- CaMgTl2 [Fm-3m], wavelength: 555, thickness: 10: DFT-PBEsol minimum principal-axis plasma energy ħω_p,min 5.14 eV, median-to-maximum ratio of the plasma frequencies along the three principal axes 1, reflectivity R(λ = 555 nm) 76 %, negative of the ratio of the real to the imaginary part of the permittivity at 555 nm 1.89, CIELAB L* 88, CIE a* 4
- ZnCdGe2O6 [C2/c]: a calculation of effective masses (r2SCAN on HSE06's structure, without spin-orbit coupling) lowest hole effective mass in any crystal direction 2.45 m₀, effective hole mass mh* along the direction of largest mass 7.78 m₀, splitting between the top two valence bands at the VBM 0.15 eV, closest approach in energy of the next band to the lowest conduction band in the vicinity of the CBM 3.18 eV, minimum energy spacing between the highest and second-highest valence bands near the band edge 0.00 eV, absolute CBM offset between spin channels 0.00 eV
- Be2BN [P-3m1]: DFT (r2SCAN) enthalpy of formation -0.5 eV per atom
- Rh2LaP2 [P4/nmm], element: Rh: DFT (r2SCAN) avg. screening shift (Rh 3d5/2) 0.24 eV
- KGaO2 [Pna21]: DFT (r2SCAN) enthalpy of formation -2.0 eV per atom
- Zr2MnLi2Br12 [P-31m]: r2SCAN+rVV10 (remark: the magnetic order is undecided) total magnetic moment per atom 0.3 μB/atom
- Al2OsTc [Fm-3m]: DFT (r2SCAN) total magnetic moment per atom 0.0 μB/atom
- Pd2MgLi3Si2 [P-4m2]: DFT (r2SCAN) enthalpy of formation -0.5 eV per atom
- Mg2Na3Rb2Sb6 [P4mm]: DFT (r2SCAN) median-to-maximum ratio of the plasma frequencies along the three principal axes 1
- Hf10Li11O12N9 [Immm]: hybrid DFT (HSE06) enthalpy of formation -2.3 eV per atom
- α-zinc(II) chloride: rev-vdW-DF2 theoretical band gap 3.8 eV
- strontium selenite (SrSeO3) [P2_1/m]: r2SCAN+rVV10 density 4.76 g cm⁻³, decomposition energy (negative if stable) -141 meV/atom, atomization energy per atom 4.75 eV per atom
- tripotassium orthovanadate (K3VO4) [I-42m]: r2SCAN, static, by perturbation theory powder average of the second-order non-linear coefficient d at zero frequency 1.54 pm/V, maximum co-polarised NLO coefficient d in the static limit 2.10 pm/V
- AgBaSb [P6_3/mmc]: r2SCAN+rVV10 density 6.52 g cm⁻³, decomposition energy (negative if stable) -107 meV/atom, atomization energy per atom 3.66 eV per atom
- zinc-blende beryllium selenide, carriers: holes: full matrix elements in PBEsol, on HSE06's bands full-matrix-element hole mobility 260 cm²/(V s)
- CuLa3GeS7 [P6_3]: DFT (r2SCAN) total magnetic moment per atom 0.0 μB/atom
- NaMgPO4 [I-4]: DFT (r2SCAN) static relative permittivity 5
- InNa4Br5 [I4/mmm]: r2SCAN+rVV10 density 3.57 g cm⁻³, decomposition energy (negative if stable) 48 meV/atom, atomization energy per atom 3.00 eV per atom
- RhPS [P213]: hybrid DFT (HSE06) theoretical lowest direct bandgap 2.51 eV, density 6.18 g cm⁻³, decomposition energy (negative if stable) 16 meV/atom; vs expt.: RhPS (pyrite type): density = 6.14 g/cm³ (298 K, X-ray density)
- Nb4Zr [I4/mmm]: DFT (r2SCAN) enthalpy of formation 0.1 eV per atom
- TlCsO2 [R-3m]: B3LYP theoretical lowest direct bandgap 2.44 eV, density 8.08 g cm⁻³
- Cs4CaMg3F12 [R-3m]: DFT (r2SCAN) average volume per atom 17 Å^3/atom; vs expt.: volume = 16.65 Å³/atom (293 K, diffraction)
- CsRbBr6 [R-3m]: DFT (r2SCAN) theoretical Kane energy parameter of the lowest vertical band-to-band transition 0.00 eV
- double perovskite NbInCa2O6: r2SCAN, averaged at 300 K mean hole effective mass mh* 4.56 m₀
- Ta2SrNa2O7 [I4/mmm]: PBE0 enthalpy of formation -2.8 eV per atom
- GaCuSc2 [P4/mmm]: DFT (r2SCAN) total magnetic moment per atom 0.0 μB/atom
- Sn3BaLi [Cmcm]: DFT (r2SCAN) enthalpy of formation -0.5 eV per atom
- ZrOI2 [Immm]: r2SCAN+rVV10 total magnetic moment per atom 0.0 μB/atom
- NbTaLi2O6 [R3]: hybrid DFT (HSE06) theoretical band gap 5.7 eV
- VCu2RbS4 [Ama2]: DFT (r2SCAN) density 3.54 g cm⁻³, decomposition energy (negative if stable) -19 meV/atom, atomization energy per atom 4.11 eV per atom
- MgAg2GeSe4 [I-42m]: hybrid DFT (HSE06) theoretical band gap 1.2 eV
- InLu3 [P6_3/mmc]: DFT (r2SCAN) enthalpy of formation -0.3 eV per atom